Computed values

crystal & space group & system & method & remark & result & experiment \\
\hline
nickel hydride & Fm-3m, #225 & - & DFT-PBE & - & average DOS within approximately ±0.2 eV of the Fermi level 0.420 states/eV per atom; mean Fermi velocity ⟨vF⟩ 4.071 10⁵ m/s; modulus of rigidity (Hill average) 67.30 GPa; Hill-averaged Young's modulus 181.5 GPa; elastic stiffness constant C11 272.6 GPa; elastic stiffness constant C12 163.3 GPa & - \\
AuAgZn2 & Fm-3m, #225 & - & r2SCAN+rVV10 & - & average DOS within approximately ±0.2 eV of the Fermi level 0.225 states/eV per atom; mean Fermi velocity ⟨vF⟩ 14.92 10⁵ m/s & - \\
B1 hafnium nitride & - & +1.6% uniaxial strain along [110] & DFT-PBE & - & average DOS within approximately ±0.2 eV of the Fermi level 0.310 states/eV per atom; mean Fermi velocity ⟨vF⟩ 10.60 10⁵ m/s; direction-averaged Drude plasma frequency 9.065 eV; (ρλ)_avg over directions 6.661 10⁻¹⁶ Ω m²; elastic strain energy 3.196 meV atom⁻¹; σ (uniaxial, tension positive) 5.351 GPa & HfN (Fm-3m): plasma energy 8.09 eV (film, 295 K, Drude-Lorentz fit to published optical spectra) \\
NbPt2 & Immm, #71 & on the lattice of VPt2 & DFT-PBEsol & - & average DOS within approximately ±0.2 eV of the Fermi level 0.465 states/eV per atom; mean Fermi velocity ⟨vF⟩ 6.861 10⁵ m/s & - \\
AgAl & P-3m1, #164 & - & DFT-PBE & doubtful & average DOS within approximately ±0.2 eV of the Fermi level 0.252 states/eV per atom & - \\
D022 titanium trialuminide & - & - & DFT-PBE & - & average DOS within approximately ±0.2 eV of the Fermi level 0.446 states/eV per atom; mean Fermi velocity ⟨vF⟩ 4.555 10⁵ m/s & - \\
Ir2CS & P63/mmc, #194 & - & DFT (LDA) & - & average DOS within approximately ±0.2 eV of the Fermi level 0.528 states/eV per atom & - \\
fluorite-type germanium dioxide & - & - & DFT-PBEsol & doubtful & average DOS within approximately ±0.2 eV of the Fermi level 0.026 states/eV per atom & - \\
Al4PN3 & R3m, #160 & - & DFT-r2SCAN & - & average DOS within approximately ±0.2 eV of the Fermi level 0.090 states/eV per atom & - \\
fluorite-type cobalt disilicide & Fm-3m, #225 & - & DFT-PBEsol & - & average DOS within approximately ±0.2 eV of the Fermi level 0.339 states/eV per atom; mean Fermi velocity ⟨vF⟩ 7.552 10⁵ m/s; direction-averaged Drude plasma frequency 6.479 eV; (ρλ)_avg over directions 9.187 10⁻¹⁶ Ω m² & plasma energy 5.8 eV (optical) \\
full-Heusler LiPd2Ge & - & -3% uniaxial strain along [001], other dimensions held & DFT-r2SCAN & - & average DOS within approximately ±0.2 eV of the Fermi level 0.411 states/eV per atom; mean Fermi velocity ⟨vF⟩ 7.626 10⁵ m/s; direction-averaged Drude plasma frequency 7.430 eV; basal-plane Drude plasma energy ħω_p 7.660 eV; Drude plasma energy ħω_p along the c axis 6.946 eV; (ρλ)_avg over directions 7.680 10⁻¹⁶ Ω m² & - \\
Heusler LuPd2In & - & - & DFT (LDA) & - & average DOS within approximately ±0.2 eV of the Fermi level 0.451 states/eV per atom; mean Fermi velocity ⟨vF⟩ 7.391 10⁵ m/s & - \\